Task: estimate the rev-vdW-DF2 result for rhombohedral GaIn3Se2S2 (space group R3m) (+2.4% biaxial strain parallel to (0001)).
Answer: energy relative to the unstrained structure 7.307 meV per atom and direction-averaged in-plane stress σip (positive for tension) 1.797 GPa

Q: What does rev-vdW-DF2 give for trigonal SnGe7Si4 (space group P3m1) (remark: doubtful: it includes the strain energy of another functional's geometry)?
A: The E_form is 0.09 eV per atom.

Q: What does GGA-PBE give for orthorhombic GaInAsSb (space group Pmm2)?
A: The distance from Sb to its farthest first-shell neighbor is 2.819 Å.

Q: What does GGA-PBE give for Ca2AgBiO4 (space group Pmc21)?
A: The volume per atom is 15.0 Å3/atom.

Task: estimate the r2SCAN meta-GGA result for monoclinic ordered Ge0.75Si0.25O2 (space group C2/m).
Answer: a-axis length 8.696 Å, b lattice parameter 5.656 Å, cell length c 4.363 Å, mass per unit volume 5.788 g/cm^3, mean nearest-neighbour (NN) spacing 1.823 Å and lattice angle β of the conventional cell 90.18 deg

Q: What does PET-OMat-S (machine-learned potential) give for orthorhombic ZrSiCSn (space group Pmm2)?
A: The E_form is 0.33 eV per atom.

Q: What does HSE06@PBE give for orthorhombic Ag5PS4Cl2 (space group Amm2) (+1.6% biaxial strain parallel to (010))?
A: The theoretical smallest direct gap is 2.811 eV.

Q: What does rSCAN give for Au2BiSn (space group P-6m2)?
A: The N(E) within ~0.2 eV of EF is 0.434 states/eV per atom.

Task: estimate the GGA-PBE result for HfZrN2 (space group P4/mmm).
Answer: elastic Debye temperature θD 556.7 K

Task: estimate the GGA-PBE result for a two-dimensional crystal of NbInN2Br2 (remark: doubtful: it includes the strain energy of another functional's geometry).
Answer: E_form -0.59 eV per atom

Q: What does TPSS give for hcp Ag (initially HCP)?
A: The N(E) within ~0.2 eV of EF is 0.283 states/eV per atom and the mean Fermi speed is 12.98 10⁵ m/s.

Q: What does GGA-PBE give for rhombohedral Ru2Cu5Al5 intermetallic (space group R3) (+1% biaxial strain parallel to (0001))?
A: The a-axis length is 4.732 Å, the cell length c is 25.57 Å, the mass per unit volume is 6.578 g/cm^3, the mean nearest-neighbour (NN) spacing is 2.539 Å, the shortest bond length from Ru to its first coordination sphere is 2.505 Å and the distance from Ru to its farthest first-shell neighbor is 2.774 Å.

Task: estimate the PET-OMat-S (machine-learned potential) result for trigonal Al2Cu intermetallic (space group P-3m1).
Answer: frequency of the lowest Γ-point optical mode (negative values denote imaginary frequencies) 111.5 cm-1

Q: What does MACE-MPA-0 (machine-learned potential) give for orthorhombic HfVO4 (hafnium vanadium oxide) (space group Cmmm)?
A: The volume per atom is 11.6 Å3/atom.

Task: estimate the GGA-PBE result for Li2NbAsO6 (space group R3).
Answer: a-axis length 5.097 Å, cell length c 14.24 Å, mass per unit volume 4.317 g/cm^3 and mean nearest-neighbour (NN) spacing 1.918 Å

Task: estimate the GGA-PBE result for orthorhombic In7P3Sb4 (space group Imm2) (uniaxial strain ∥ [100]: +1%).
Answer: a-axis length 4.536 Å, b lattice parameter 4.489 Å, cell length c 44.09 Å, mass per unit volume 5.119 g/cm^3, mean nearest-neighbour (NN) spacing 2.726 Å and shortest bond length from In to its first coordination sphere 2.639 Å

Task: estimate the GGA-PBE result for cubic Rb2WO4 (rubidium tungsten oxide) (space group Fd-3m).
Answer: average electron effective mass 0.66 m_e

Task: estimate the optB88-vdW result for monoclinic CdZnNb2S7 (cadmium zinc niobium sulfide) (space group C2) (remark: doubtful).
Answer: average electron effective mass 1.29 m_e

Q: What does MACE-MPA-0 (machine-learned potential) give for monoclinic Al2Ga4P5Sb (space group Cm) ((010) in-plane biaxial strain of +1.6%, no out-of-plane cell relaxation)?
A: The energy relative to the unstrained structure is 6.441 meV per atom and the direction-averaged in-plane stress σip (positive for tension) is 2.816 GPa.

Task: estimate the GGA-PBEsol result for orthorhombic Pt2Ti2GeSi (space group Pmn21) (uniaxial strain ∥ [010]: +1%) (remark: doubtful: the average over energy may be far from the value at the Fermi level itself, and can even change the other way).
Answer: N(E) within ~0.4 eV of EF 0.439 states/eV per atom

Task: estimate the GGA-PBEsol result for cubic Ta4FeS8 (tantalum iron sulfide) (space group F-43m).
Answer: N(E) within ~0.4 eV of EF 0.606 states/eV per atom, spin polarisation near the Fermi level -51.98 % and maximum spin magnetic moment on a single atom 3.148 μ_B

Q: What does r2SCAN meta-GGA give for hexagonal HfOsSi (hafnium osmium silicide) (space group P-62m) (uniaxial strain ∥ [11-20]: +2.4%)?
A: The energy relative to the unstrained structure is 8.667 meV per atom and the uniaxial stress (tension positive) is 7.381 GPa.

Q: What does PBE+U give for cubic Sr2HoVO6 (strontium holmium vanadium oxide) (space group Fm-3m)?
A: The E_form is -3.18 eV per atom.

Q: What does GGA-PBEsol give for triclinic SnZnCu2S3Se (space group P1) (uniaxial strain ∥ [010]: +3.6%) (remark: doubtful: the gap is so narrow that the bands may be crossed or inverted)?
A: The theoretical band-gap energy is 0.05 eV.

Task: estimate the GGA-PBE result for LiAuTe (space group Fddd) (-1.5% uniaxial strain along [010]).
Answer: energy relative to the unstrained structure 0.286 meV per atom and uniaxial stress (tension positive) -0.213 GPa

Q: What does optB88-vdW give for cubic NbHfLaKO6 (space group F-43m) (at 2.5 gigapascals)?
A: The volume per atom is 13.3 Å3/atom.

Q: What does PET-OMat-S (machine-learned potential) give for SiAs2CSe5 (space group P3m1) (remark: doubtful: it includes the strain energy of another functional's geometry)?
A: The E_form is 0.43 eV per atom.

Q: What does MACE-MPA-0 (machine-learned potential) give for monoclinic RuCo6Ni intermetallic (space group Pm)?
A: The Hill-averaged shear modulus GH is 110.6 GPa and the VRH Young's modulus is 282.0 GPa.

Q: What does GGA-PBEsol give for WC-type MoC?
A: The elastic Debye temperature θD is 824.9 K.
In experiments on MoC (phase not stated), the Debye temperature is 620 K.

Q: What does GGA-PBEsol give for hexagonal NiTe (uniaxial strain ∥ [0001]: -3%)?
A: The N(E) within ~0.2 eV of EF is 0.608 states/eV per atom, the energy relative to the unstrained structure is 6.939 meV per atom and the uniaxial stress (tension positive) is -4.186 GPa.

Task: estimate the GGA-PBE result for rhombohedral FeBiO3 (space group R3c).
Answer: E_form -1.21 eV per atom

Q: What does CHGNet 0.3.0+D3(BJ) (machine-learned potential) give for bismite (Bi2O3) (remark: doubtful: it relaxed to a cell whose proportions differ from the given one's by over 8%)?
A: The volume per atom is 16.1 Å3/atom.
As measured, it has a volume of 16.47 Å³/atom (diffraction).